DFT results

formula; space group; system; theory; remark; result; lab value
orthorhombic GeS; Pnma; -1.5% biaxial strain in the (100) plane, other dimensions held; LDA; -; hole mass (harmonic mean over directions) 0.423 m_e; unstrained GeS (orthorhombic layered, Pnma): hole mass = 2.44 m_e (along c, 77 K, ARPES)
rhombohedral SnSi6C7; R3m, rhombohedral; -; PBEsol; -; hole mass (harmonic mean over directions) 0.608 m_e; -
trigonal ordered ZrS1.5Se0.5; P3m1, trigonal; -; vdW-DF-C09; -; hole mass (harmonic mean over directions) 0.296 m_e; -
hexagonal ordered W0.25Mo0.75Te2; P-6m2, hexagonal; +3% uniaxial deformation along [1-100]; rVV10; -; "hole mass (harmonic mean over directions) 1.404 m_e; energy relative to the unstrained cell 7.377 meV/atom; uniaxial stress, positive in tension 2.903 GPa"; -
orthorhombic Li4TeSeO8; Amm2, orthorhombic; -1.5% biaxial strain parallel to (001); SCAN; doubtful; hole mass (harmonic mean over directions) 2.278 m_e; -
HfSi3O8; C2/m; -; PBEsol; -; hole mass (harmonic mean over directions) 1.545 m_e; -
Bi2Sb2S3Te3; R3m; -; r²SCAN+D3(BJ); -; hole mass (harmonic mean over directions) 0.424 m_e; -
monoclinic InGaAlN3; Cm, monoclinic; -1.2% biaxial strain parallel to (010); PBE; -; "hole mass (harmonic mean over directions) 0.542 m_e; energy relative to the unstrained cell 3.849 meV/atom; mean in-plane stress, positive in tension -3.875 GPa"; -
monoclinic NbVO5; Cm, monoclinic; -; rSCAN; -; hole mass (harmonic mean over directions) 2.052 m_e; -
trigonal MgCdZn2S4; P3m1, trigonal; -3% uniaxial deformation along [0001]; GLLB-SC; -; hole mass (harmonic mean over directions) 0.611 m_e; -
zabuyelite (lithium carbonate); -; -2.25% biaxial strain parallel to (100), zero out-of-plane strain; GLLB-SC; doubtful; hole mass (harmonic mean over directions) 6.862 m_e; -
trigonal Cs2PtC2; P-3m1, trigonal; -2.25% biaxial strain parallel to (10-10), zero out-of-plane strain; GLLB-SC; doubtful; hole mass (harmonic mean over directions) 0.480 m_e; -
rhombohedral YIn2AlO6; R3, rhombohedral; +1.6% strain along [0001], no Poisson relaxation; SCAN; -; "hole mass (harmonic mean over directions) 2.280 m_e; energy relative to the unstrained cell 1.815 meV/atom; uniaxial stress, positive in tension 3.831 GPa"; -
triclinic Y2Ga2AlInN6; P1, triclinic; +1.6% biaxial strain parallel to (001); PBE; -; "hole mass (harmonic mean over directions) 1.565 m_e; energy relative to the unstrained cell 5.477 meV/atom; mean in-plane stress, positive in tension 3.843 GPa"; -
monoclinic ordered Ge2.5Si0.5N4; Pm, monoclinic; -2% biaxial strain parallel to (100); PBEsol; doubtful; hole mass (harmonic mean over directions) 3.237 m_e; -
rhombohedral TiSn3S8; R-3m, rhombohedral; -; PBE; -; hole mass (harmonic mean over directions) 1.000 m_e; -